With r2SCAN+rVV10, we obtain for AgGe4Te5 [I4/mmm, tetragonal] a volume per atom of 25.6 Å3/atom.

Calculations on TiGeTe4 [Cmc2_1, orthorhombic] with vdW-DF3-opt2 yield a volume per atom of 27.7 Å3/atom.

With DFT (r2SCAN), we obtain for NiPdSn2 [P2_1/m, monoclinic] a volume per atom of 18.2 Å3/atom.

Calculations on BeCdSi2P4 [I-4] with hybrid DFT (HSE06) yield a volume per atom of 18.9 Å3/atom.

With r2SCAN+rVV10, we obtain for NaLaSe4 [P4/nbm] a volume per atom of 25.6 Å3/atom.

Calculations on Fe11Co5 [Pm-3m, cubic] with DFT (r2SCAN) yield a volume per atom of 11.4 Å3/atom.

Calculations on HoNi2Ge2 [I4/mmm, tetragonal] with r2SCAN+rVV10 yield a volume per atom of 15.5 Å3/atom.

With hybrid DFT (HSE06), we obtain for Hf3SiO8 [I-42m] a volume per atom of 10.6 Å3/atom.

Calculations on BiGaO3 [Pcca, orthorhombic] with r2SCANh yield a volume per atom of 13.8 Å3/atom.

With r2SCAN+U, we obtain for CaNiCrO(PO4)2 [Pnma] a volume per atom of 11.8 Å3/atom.

With DFT (r2SCAN), we obtain for Ba2IrAu [P2_1/m, monoclinic] a volume per atom of 32.6 Å3/atom.

With DFT (r2SCAN), we obtain for SrNi2Si2N [I4/mmm, tetragonal] a volume per atom of 14.4 Å3/atom.

Experimentally, RuSn2 (I4/mcm) has a volume of 19.37 Å³/atom (diffraction). With DFT (r2SCAN), we obtain for RuSn2 [I4/mcm] a volume per atom of 19.6 Å3/atom.

With DFT (r2SCAN), we obtain for antiperovskite Sr3SnO [Pm-3m, cubic] a volume per atom of 27.3 Å3/atom.

Calculations on Sc2InSe [P6_3/mmc, hexagonal] with DFT (r2SCAN) yield a volume per atom of 22.5 Å3/atom.

With DFT (r2SCAN), we obtain for Zr5CdPb3 [P6_3/mcm, hexagonal] a volume per atom of 22.7 Å3/atom.